According to r²SCAN, intermetallic HfNb₂ (P6̄m2, no. 187) has a volume of 19.4 Å³ per atom.

At the mBEEF level, the hafnium zirconium ruthenium nitride HfZrRuN₃ (P3m1, no. 156) shows a volume of 10.9 Å³ per atom.

According to GGA-PBEsol, HfTa2N (P4/nmm) (at 2 GPa) has a volume of 14.7 Å³ per atom.

According to vdW-DF2, the beryllium cadmium zinc sulfide BeCdZn₂S₄ (Amm2, no. 38) has a volume of 21.4 Å³ per atom.

According to GGA-PBEsol, the barium lanthanum silicide BaLaSi₂ (Cmcm, no. 63) has a volume of 27.8 Å³ per atom.

According to GAM, ZrTi2N3 (P-6m2) has a volume of 10.6 Å³ per atom.

According to BEEF-vdW, Cd7Sn3 (C2/m) has a volume of 25.6 Å³ per atom.

According to DFT-LDA, Ag₂MnSiS₃Se (Cm, no. 8) has a volume of 20.5 Å³ per atom.

Measurements on Rb2NaRhF6 (Fm-3m) find a volume of 15.31 Å³/atom (diffraction). At the B1WC level, the rubidium sodium rhodium fluoride Rb₂NaRhF₆ (Fm3̄m, no. 225) shows a volume of 15.1 Å³ per atom.

As measured, unstrained GaN (P63mc) has a volume of 11.52 Å³/atom (diffraction). According to WC, zinc-blende GaN (F-43m) (-2.4% biaxial strain in the (001) plane) has a volume of 11.6 Å³ per atom.

According to GGA-PBEsol, intermetallic V₂In (I4/mmm, no. 139) (uniaxial strain ∥ [001]: +1.5%) has a volume of 15.7 Å³ per atom.

At the PET-OMat-S (machine-learned potential) level, intermetallic RuCoAl (Cmcm, no. 63) shows a volume of 13.0 Å³ per atom.

According to MACE-MPA-0 (machine-learned potential), the tantalum niobium arsenide TaNbAs₄ (Cm, no. 8) has a volume of 18.1 Å³ per atom.

In the lab, SO2 (Aea2) shows a volume of 18.45 Å³/atom (143 K, diffraction). At the SCAN+rVV10 level, sulfur dioxide (P2₁2₁2₁, no. 19) shows a volume of 16.2 Å³ per atom.

According to GGA-PBEsol, Sc2Zr2O7 (Fd-3m) has a volume of 11.9 Å³ per atom.

According to PET-MAD-S 1.6 (machine-learned potential), Al₆PAs₅ (C222, no. 21) (+1.5% isotropic strain within the (001) plane) has a volume of 22.8 Å³ per atom.

According to r²SCAN, Ga₆AlAsSb₆ (Imm2, no. 44) (uniaxial strain ∥ [100]: +0.5%) has a volume of 28.0 Å³ per atom.

At the PET-OMAD-S (machine-learned potential) level, intermetallic AgCu₆In (P6̄m2, no. 187) shows a volume of 13.2 Å³ per atom.

According to rVV10, SbNS (P2₁/c, no. 14) has a volume of 31.1 Å³ per atom.

According to HSE, intermetallic SrRh₂Sn₂ (Fmmm, no. 69) has a volume of 22.5 Å³ per atom.

According to B1WC, the barium technetium hydride Ba₂TcH₇ (Cm, no. 8) has a volume of 13.6 Å³ per atom.

According to HSE, B₅PAsSb₃ (R3m, no. 160) (-0.75% isotropic strain within the (101̄0) plane) has a volume of 15.5 Å³ per atom.

According to GGA-PBEsol, the palladium ruthenium fluoride PdRuF₆ (R3̄, no. 148) (-0.5% isotropic strain within the (0001) plane) has a volume of 12.7 Å³ per atom.

According to HSE, the calcium silver gold phosphide Ca₄Ag₃AuP₄ (Imm2, no. 44) has a volume of 21.0 Å³ per atom.

At the SevenNet-l3i5 (machine-learned potential) level, Ta₂Si₃C₅ (P3m1, no. 156) (uniaxial strain ∥ [0001]: -2.25%) shows a volume of 11.8 Å³ per atom.

According to GGA-PBEsol, the tin germanide SnGe₇ (Pmm2, no. 25) has a volume of 24.2 Å³ per atom.

In experiments on unstrained AlAs (F-43m), the volume is 22.67 Å³/atom (diffraction). According to PBEsol+D4, zinc blende aluminum arsenide (F4̄3m, no. 216) (-1% isotropic strain within the (111) plane) has a volume of 22.1 Å³ per atom.

At the HSE level, the sodium barium strontium phosphide Na₂BaSrP₂ (P4̄m2, no. 115) shows a volume of 30.8 Å³ per atom.

According to HSE, GaAl₂NP₂ (P3m1, no. 156) (-0.5% isotropic strain within the (0001) plane) has a volume of 16.7 Å³ per atom.

At the HSE level, Pd2Ni4ZnCd5 (I4/mmm) (at 3 GPa) shows a volume of 14.8 Å³ per atom.

According to rVV10, the gold aluminum sulfide AuAlS₂ (Pccm, no. 49) has a volume of 22.8 Å³ per atom.

At the PET-MAD-S 1.6 (machine-learned potential) level, the silver platinum fluoride Ag₂PtF₆ (R3̄, no. 148) shows a volume of 14.3 Å³ per atom.